## CoNiSi2 (space group Pmc21), (010) surface, 17.2 Å film
PBE results
density of states within about 0.2 eV of the Fermi energy: 0.417 states/eV per atom

## Ge5Si7 (space group P3m1, No. 156), neutral Ge-site vacancy (site 1 of 5), 36-atom cell, Ge-rich
PET-OMat-S (machine-learned potential) results
ΔE_f: 3.46 eV

## lutetium(III) fluoride (space group P-3c1, No. 165)
PET-MAD-S 1.6+D3(BJ) (machine-learned potential) results
V/N: 10.8 Å³ per atom

## Hf3TiNb2N6 (space group C2/m, No. 12)
PET-OMAD-S (machine-learned potential) results
bulk modulus B: 257 GPa

## Mg5ZnCdSe7 (space group Imm2), neutral Se vacancy (site 2 of 7), 28-atom cell, from the pure elements
PET-MAD-S 1.6 (machine-learned potential) results
ΔE_f: 3.49 eV

## (110) zinc-blende SiGe surface, 3.9 Å film, hydrogen-capped
optB88-vdW results
valence band maximum below the vacuum level: 5.12 eV

## (100) TaSiAs surface (space group P4/nmm, No. 129), 7.0 Å film
PBEsol results
density of states within about 0.2 eV of the Fermi energy: 0.636 states/eV per atom

## B1 cadmium monoxide, In replacing Cd, 25% In
LDA results
density of states within about 0.4 eV of the Fermi energy: 0.128 states/eV per atom

## W4S3Se4Te (space group P3m1, No. 156), Bi replacing Se (site 3 of 4), 1 in 12
PBE0 results
total spin magnetic moment of the cell: 1 Bohr magnetons
maximum atom-resolved spin moment: 0.202 Bohr magnetons

## hexagonal La2O3 (space group P-3m1), (0001) surface, 6.0 Å film
HSE06@PBE results
valence band maximum below the vacuum level: 6.69 eV

## (100) TaWMo surface (space group Fmm2, No. 42), 7.9 Å film
PBEsol results
surface energy per unit area: 3.81 J m⁻²

## ZrTa2C3 (space group I4/mmm), (001) surface, 20.3 Å film
PBEsol results
density of states within about 0.2 eV of the Fermi energy: 0.342 states/eV per atom

## (11-20) CdZn4S3Te2 surface (space group R3m, No. 160), 8.3 Å film
PBE results
mean NN distance: 2.391 Å
distance between the top and bottom atomic planes of the slab: 7.205 Å
minimum distance between any two atoms: 2.263 Å

## diantimony triselenide (space group Pnma, No. 62), two-dimensional (2D) nanosheet, 1 layer
PBEsol+D3 results
energy of cleavage: 0.70 J m⁻²

## InAl2GaO6 (space group R3, No. 146)
r2SCAN results
C44: 103.7 GPa
max. Γ phonon freq. (computed cell): 713.3 cm^-1
alloy formation enthalpy from the R3 parent compounds InAl3O6 and InGa3O6: -0.408 meV atom⁻¹
Poisson's ratio from the Hill-averaged bulk and shear moduli: 0.274
longitudinal wave velocity of the polycrystalline aggregate: 8.050 km/s
transverse wave speed c_T in a polycrystalline solid: 4.492 km/s

## HfPt2Se6 (space group C2/m, No. 12)
GLLB-SC results
remark: doubtful: the gap is so narrow that the bands may be inverted
electron band mass: 0.32 m_0

## beta-tridymite SiO2 (space group P63/mmc)
PBEsol results
V/N: 17.4 Å³ per atom
experiment: volume 15.23 Å³/atom (diffraction)

## TiTaSi4 (space group C2, No. 5), Sb replacing Si (site 1 of 4), 1 in 20
rev-vdW-DF2 results
remark: doubtful: it includes the strain energy of another functional's geometry
ΔE_sub: 2.34 eV

## (10-11) CaAl2Si2-type BaCd2As2 surface (space group P-3m1, No. 164), 7.1 Å film
PBE results
CBM depth below vacuum: 2.98 eV

## InGaNSb (space group P3m1, No. 156)
PBEsol results
a: 3.875 Å
c lattice constant: 6.587 Å
density: 6.209 g/cm^3
mean NN distance: 2.183 Å
minimum distance between any two atoms: 1.933 Å

## InGa2AlS6 (space group R3, No. 146), neutral S-site vacancy (site 2 of 2), 30-atom cell
LDA results
calculated maximum bandgap in the neighbourhood of the Fermi energy: 1.016 eV
calculated ε(lowest unoccupied) − ε(highest occupied): 1.016 eV

## Cu2CdSiSe4 (space group I-4, No. 82)
PBEsol results
calculated maximum bandgap in the neighbourhood of the Fermi energy: 0.421 eV
calculated ε(lowest unoccupied) − ε(highest occupied): 0.421 eV

## (010) IrPtGeSi surface (space group Pmc21, No. 26), 12.2 Å film
PBE results
E_vac − E_F: 4.87 eV

## (001) CoCu5 surface (space group P2/m, No. 10), 6.2 Å film
PBEsol results
E_vac − E_F: 4.94 eV

## NiCdZnSn (space group P3m1), (11-20) surface, 8.4 Å film
PBE results
remark: doubtful: it includes the strain energy of another functional's geometry
surface energy per unit area: 0.69 J m⁻²

## InGa4P2Sb3 (space group Imm2, No. 44)
PET-MAD-S 1.6 (machine-learned potential) results
V/N: 26.2 Å³ per atom

## chromium(III) tantalate (space group I-4m2, No. 119)
r2SCAN results
total magnetic moment per atom: 0.50 μB per atom

## B2CSe (space group R3m, No. 160), two-dimensional (2D) nanosheet, 4 layers
LDA results
CBM depth below vacuum: 4.02 eV

## antifluorite dirubidium telluride (space group Fm-3m, No. 225), Se replacing Te, 1 in 8
PBE results
remark: doubtful: it includes the strain energy of another functional's geometry
ΔE_sub: -0.10 eV

## gamma-gallium monoselenide, Sb replacing Se (site 1 of 2), under -1% of biaxial strain in the (0001) plane, 1 in 14
rVV10 results
calculated maximum bandgap in the neighbourhood of the Fermi energy: 0.510 eV
calculated ε(lowest unoccupied) − ε(highest occupied): 0.000 eV
experiment: undoped GaSe (R3m): band gap 2.0 eV

## TiTaMo2Si8 (space group C222), neutral Mo vacancy, 24-atom cell, from the pure elements
PBEsol results
ΔE_f: 2.91 eV

## (10-10) PdNi surface (space group P-3m1, No. 164), 6.9 Å film
PBEsol results
total magnetic moment per atom: 0.53 μB per atom